DFT results

Task: estimate the DFT (r2SCAN) result for BaTiAs₂ [P6₃/mmc].
Answer: unit-cell parameter a 3.964 Å, lattice constant c 14.49 Å, volumetric mass density 5.642 g/cm3, ⟨dNN⟩ 2.800 Å, d_min(As–first shell) 2.660 Å and largest As–ligand distance in the first coordination shell 2.660 Å

Task: estimate the vdW-DF2 result for Ba4SrTe5 [I4/mmm].
Answer: atomic volume 45.6 Å³/atom

Task: estimate the rVV10 result for CuZnBi [Cmcm] (remark: without LO-TO splitting).
Answer: highest optical phonon frequency at Γ 208 cm-1

Task: estimate the AM05 result for HgS [P42/mnm].
Answer: ω_max(Γ) of the simulation cell 307.4 cm-1

Task: estimate the DFT (LDA) result for Mn₆GaSn₂Si₃ [Cmmm] (pressurized to 16 GPa).
Answer: near-Fermi-level density of states (DOS, window half-width ≈ 0.4 eV) 1.093 states/eV per atom, electron spin polarization in an energy window around EF 2.42 % and largest atomic spin magnetic moment 0.723 μB

Task: estimate the PET-MAD-S 1.6 (machine-learned potential) result for TiOs₂Si [Fm3̄m].
Answer: formation energy from the elements -0.74 eV/atom

Q: What does DFT-PBEsol give for LaYAl₂ [P4/mmm]?
A: The near-Fermi-level density of states (DOS, window half-width ≈ 0.2 eV) is 0.425 states/eV per atom, the G_VRH is 35.21 GPa, the Young's modulus (Voigt–Reuss–Hill average) is 88.54 GPa, the single-crystal elastic constant C11 is 78.51 GPa, the single-crystal elastic constant C12 is 51.12 GPa and the single-crystal elastic constant C13 is 50.32 GPa.

Q: What does WC give for TiZn [P4/mmm]?
A: The atomic volume is 14.7 Å³/atom.

Task: estimate the DFT (r2SCAN) result for Be₂Cd₂ZnHgS₆ [Cm] (strained +0.75% in shear between [100] and [010]).
Answer: minimum optical phonon frequency ω_min at the Γ point (imaginary modes negative) 25.00 cm-1, ⟨ε∞⟩ 5.786 and direction-averaged n(0) 2.405

Q: What does MS0 give for CaNbP₂ [R3̄m]?
A: The near-Fermi-level density of states (DOS, window half-width ≈ 0.2 eV) is 0.543 states/eV per atom and the avg. Fermi velocity vF is 3.970 10⁵ m/s.

Q: What does hybrid DFT (HSE06) give for TiWGe₂Si₂ [F222]?
A: The computed band gap Eg is 0.00 eV.

Task: estimate the PET-OMat-S (machine-learned potential) result for Ti₂Zn [P6̄2m] (remark: doubtful: the cell is unstable against strain in DFT).
Answer: G_VRH 23.59 GPa, Young's modulus (Voigt–Reuss–Hill average) 65.51 GPa, single-crystal elastic constant C11 110.8 GPa, single-crystal elastic constant C12 84.98 GPa, single-crystal elastic constant C13 85.77 GPa and single-crystal elastic constant C33 160.4 GPa

Q: What does DFT-PBEsol give for SrLiAs [P6₃/mmc]?
A: The electron effective mass is 0.40 m₀.

Q: What does PBEsol+DMFT give for Y₃Co₂Ga [P4/mmm] (-2.25% biaxial strain parallel to (001))?
A: The long-time d-shell moment in the paramagnet (maximum over sites) is 0.544 μB, the largest instantaneous d-shell magnetic moment is 1.511 μB and the QP mass enhancement is 2.027.

Task: estimate the rev-vdW-DF2 result for AgCuAsO₄ [I4̄] (strained +3% in shear between [100] and [001]).
Answer: largest atomic spin magnetic moment 0.535 μB

Task: estimate the DFT (LDA) result for InGa₃Al₂As₆ [Pmm2].
Answer: atomic volume 23.1 Å³/atom

Task: estimate the PET-OMAD-S (machine-learned potential) result for Ta₃V₃CN₂ [P3m1].
Answer: single-crystal elastic constant C44 72.26 GPa, isotropic Poisson ratio (VRH) 0.322, polycrystalline longitudinal sound velocity 5.696 km/s, transverse elastic wave velocity in the polycrystal 2.921 km/s and Debye temperature (elastic) 427.0 K

Q: What does DFT (r2SCAN) give for MgHfPd2 [Fm-3m] (+3% biaxial strain in the (111) plane, other dimensions held) (remark: without LO-TO splitting)?
A: The highest optical phonon frequency at Γ is 251 cm-1.

Q: What does PBEsol+SOC give for Mn2Pb [P63/mmc]?
A: The net magnetization is 2.05 μB/atom.

Q: What does DFT-PBEsol give for AlB₂P₃ [P3m1] (pressurized to 7.5 GPa)?
A: The ΔV/V0 is -5.829 %.

Q: What does optB88-vdW give for HfGaAl₂ [P4/mmm] (remark: doubtful)?
A: The avg. Fermi velocity vF is 7.423 10⁵ m/s.

When ZrNCl (R-3m) is measured, the volume is 17.29 Å³/atom (diffraction).
Task: estimate the r²SCAN+D3(BJ) result for FeOCl-type ZrNCl.
Answer: atomic volume 19.6 Å³/atom

Q: What does DFT (r2SCAN) give for Ba₂ScO₃ [Immm] (-0.75% [001] uniaxial strain)?
A: The minimum optical phonon frequency ω_min at the Γ point (imaginary modes negative) is 85.55 cm-1.

Measurements on Si (Fd-3m) find a volume of 20.02 Å³/atom (diffraction).
Q: What does Tersoff (force field) give for Si [C2/m]?
A: The atomic volume is 21.1 Å³/atom.